{"compound": "GaInSSe", "system": "two-dimensional crystal, under an in-plane biaxial strain of +3%", "method": "PET-OMat-S+D3(BJ) (machine-learned potential)", "remark": "without LO-TO splitting", "maximum zone-center phonon frequency (no LO-TO splitting) [cm-1]": 277}
{"compound": "MoS2", "system": "sheet", "method": "PET-OMat-S (machine-learned potential)", "remark": "without LO-TO splitting", "maximum zone-center phonon frequency (no LO-TO splitting) [cm-1]": 460}
{"compound": "alpha-tin", "system": "under an applied pressure of 3 GPa", "method": "DFT-LDA", "remark": "without LO-TO splitting", "maximum zone-center phonon frequency (no LO-TO splitting) [cm-1]": 203, "experiment": "Sn (alpha (diamond cubic), Fd-3m): highest zone-centre phonon = 196.7 cm⁻¹ (film, 300 K, Raman mapping)"}
{"compound": "CuRu", "space_group": "Pm-3m", "method": "DFT (PBEsol)", "remark": "without LO-TO splitting", "maximum zone-center phonon frequency (no LO-TO splitting) [cm-1]": 265}